cubic calcium titanate | PW91 | Hill-averaged shear modulus GH: 104.5 GPa | E_VRH: 261.9 GPa | C11: 335.6 GPa | C12: 97.32 GPa | C44: 95.73 GPa [experimental value: CaTiO3 (Pnma): shear modulus = 106 GPa (ultrasonic interferometry)]
trigonal In6NAs5 (space group P3m1) | MACE-MPA-0 (machine-learned potential) | Hill-averaged shear modulus GH: 19.04 GPa | E_VRH: 51.48 GPa | C11: 85.80 GPa | C12: 48.62 GPa | C13: 37.18 GPa | C33: 104.7 GPa